Computed values

According to LDA, MnCoS2 in R-3m has an electronic DOS in a window of about ±0.2 eV centered on the Fermi energy of 0.787 states/eV per atom, a Fermi velocity averaged over the Fermi surface of 2.944 10⁵ m/s, a spin polarization around the Fermi energy of -44.82 % and a highest spin moment of any atom of 3.640 Bohr magnetons.

According to WC, cuprostibite (Cu2Sb) (biaxial ε_∥ = -0.75%, (001) plane) has an electronic DOS in a window of about ±0.2 eV centered on the Fermi energy of 0.320 states/eV per atom.

According to GGA-PBE, PdCuCoSn in F-43m (at a pressure of 5 GPa) has an electronic DOS in a window of about ±0.2 eV centered on the Fermi energy of 1.303 states/eV per atom, a Fermi velocity averaged over the Fermi surface of 2.425 10⁵ m/s, a spin polarization around the Fermi energy of -69.79 % and a highest spin moment of any atom of 1.361 Bohr magnetons.

At the TPSS level, TaZrV2Si4 in Pmm2 shows an electronic DOS in a window of about ±0.2 eV centered on the Fermi energy of 0.665 states/eV per atom.

At the r2SCAN+rVV10 level, InAl2Sb3 in P3m1 (remark: doubtful) shows an electronic DOS in a window of about ±0.2 eV centered on the Fermi energy of 0.465 states/eV per atom.

According to GGA-PBEsol, PdCo2Si6 in P-3m1 has an electronic DOS in a window of about ±0.2 eV centered on the Fermi energy of 0.261 states/eV per atom.

At the GGA-PBEsol level, Mg4CuSe5 in I4/mmm shows an electronic DOS in a window of about ±0.2 eV centered on the Fermi energy of 0.317 states/eV per atom.

At the vdW-DF level, BaNiSnTe4 in I-4 (biaxial ε_∥ = -0.75%, (001) plane) shows an electronic DOS in a window of about ±0.2 eV centered on the Fermi energy of 0.455 states/eV per atom.

At the WC level, FeB-type TiSi in Pnma (+1% uniaxial strain along [010]) shows an electronic DOS in a window of about ±0.2 eV centered on the Fermi energy of 0.291 states/eV per atom.

According to r²SCAN, AuSn8Sb in C222 ((001) biaxial strain, ε_∥ = +2.25%, ε_⊥ = 0) has an electronic DOS in a window of about ±0.2 eV centered on the Fermi energy of 0.457 states/eV per atom, an elastic strain energy of 9.298 meV/atom and a ⟨σ_∥⟩ (tension positive) of 2.293 GPa.

According to LDA, ScIn2P2As in P-6m2 has an electronic DOS in a window of about ±0.2 eV centered on the Fermi energy of 0.139 states/eV per atom.

At the PW91 level, dhcp Al in P63/mmc shows an electronic DOS in a window of about ±0.2 eV centered on the Fermi energy of 0.414 states/eV per atom.

According to GGA-PBE, IrPt in Pm-3m (on the lattice of CoPt) has an electronic DOS in a window of about ±0.2 eV centered on the Fermi energy of 1.339 states/eV per atom.

At the rev-vdW-DF2 level, ZrMoN2 in P-3m1 shows an electronic DOS in a window of about ±0.2 eV centered on the Fermi energy of 0.328 states/eV per atom and a Fermi velocity averaged over the Fermi surface of 3.536 10⁵ m/s.

At the GGA-PBEsol level, PdPtNi6 in Pmm2 (NM calculation) shows an electronic DOS in a window of about ±0.2 eV centered on the Fermi energy of 2.869 states/eV per atom and an energy with respect to the ferromagnetically initialized state of 55.04 meV per Ni atom.

According to r²SCAN, Fe2Co2N in P4/mmm (biaxial ε_∥ = -1.6%, (001) plane) has an electronic DOS in a window of about ±0.2 eV centered on the Fermi energy of 0.777 states/eV per atom, a spin polarization around the Fermi energy of -71.97 % and a highest spin moment of any atom of 2.691 Bohr magnetons.

At the rVV10 level, TiTaMo4 in Amm2 shows an electronic DOS in a window of about ±0.2 eV centered on the Fermi energy of 0.654 states/eV per atom.

At the LDA level, Ti2Si3C3Sn2 in P3m1 (lattice fixed to that of Pb2Si3C3Sn2) shows an electronic DOS in a window of about ±0.2 eV centered on the Fermi energy of 0.842 states/eV per atom, a spin polarization around the Fermi energy of 9.75 % and a highest spin moment of any atom of 0.876 Bohr magnetons.

At the GGA-PBE level, HfCoSi in F-43m (at a pressure of 16 GPa) shows an electronic DOS in a window of about ±0.2 eV centered on the Fermi energy of 1.359 states/eV per atom, a Fermi velocity averaged over the Fermi surface of 1.766 10⁵ m/s, a spin polarization around the Fermi energy of -27.35 % and a highest spin moment of any atom of 0.406 Bohr magnetons.

At the revPBE level, Li3In in Fm-3m (uniaxial strain ε = -1.5% along [110]) shows an electronic DOS in a window of about ±0.2 eV centered on the Fermi energy of 0.397 states/eV per atom and a Fermi velocity averaged over the Fermi surface of 8.487 10⁵ m/s.

According to GGA-PBE, hexagonal close-packed Cd has an electronic DOS in a window of about ±0.2 eV centered on the Fermi energy of 0.270 states/eV per atom and a Fermi velocity averaged over the Fermi surface of 12.27 10⁵ m/s.

According to WC, Pb2CoHgO4 in P4/mmm has an electronic DOS in a window of about ±0.2 eV centered on the Fermi energy of 0.523 states/eV per atom, a spin polarization around the Fermi energy of -49.09 % and a highest spin moment of any atom of 1.370 Bohr magnetons.

According to RPBE, MgZr2As3Cl in P4/mmm has an electronic DOS in a window of about ±0.2 eV centered on the Fermi energy of 0.309 states/eV per atom.

At the LDA level, rock-salt HgTe in Fm-3m shows an electronic DOS in a window of about ±0.2 eV centered on the Fermi energy of 0.549 states/eV per atom and a Fermi velocity averaged over the Fermi surface of 8.940 10⁵ m/s.

At the GGA-PBEsol level, HfZr2CN2 in P3m1 (uniaxial ε_[0001] = +2.4%, ε_⊥ = 0) shows an electronic DOS in a window of about ±0.2 eV centered on the Fermi energy of 0.287 states/eV per atom, an elastic strain energy of 9.423 meV/atom and a longitudinal stress in uniaxial tension (+) or compression (−) of 10.50 GPa.

According to WC, WMo2GeSi5 in Cm (uniaxial ε_[010] = -3.6%, ε_⊥ = 0) has an electronic DOS in a window of about ±0.2 eV centered on the Fermi energy of 0.096 states/eV per atom.

According to vdW-DF2, Mo6GaBi in Pm-3 has an electronic DOS in a window of about ±0.2 eV centered on the Fermi energy of 0.547 states/eV per atom.

According to GGA-PBEsol, CuAuSn in I4/mmm has an electronic DOS in a window of about ±0.2 eV centered on the Fermi energy of 0.296 states/eV per atom.

At the GGA-PBEsol level, Ag3CuNi2Sn2 in P-4m2 (biaxial ε_∥ = +1.6%, (001) plane) shows an electronic DOS in a window of about ±0.2 eV centered on the Fermi energy of 0.433 states/eV per atom and a ⟨σ_∥⟩ (tension positive) of 0.238 GPa.

According to GGA-PBEsol, HfSi2Ge3 in I-4m2 has an electronic DOS in a window of about ±0.2 eV centered on the Fermi energy of 0.384 states/eV per atom.

At the GGA-PBE level, Fe6GaSn in P-6m2 (NM calculation) shows an electronic DOS in a window of about ±0.2 eV centered on the Fermi energy of 2.688 states/eV per atom and an energy relative to the ferromagnetically initialized state of 425.4 meV per Fe atom.

Experiment gives CaCo2As2 (I4/mmm) an ordered moment of 0.37 μB (for Co, 10 K, saturation magnetisation). At the GGA-PBEsol level, CaCo2As2 in I4/mmm shows an electronic DOS in a window of about ±0.2 eV centered on the Fermi energy of 0.579 states/eV per atom, a spin polarization around the Fermi energy of 23.31 % and a highest spin moment of any atom of 0.625 Bohr magnetons.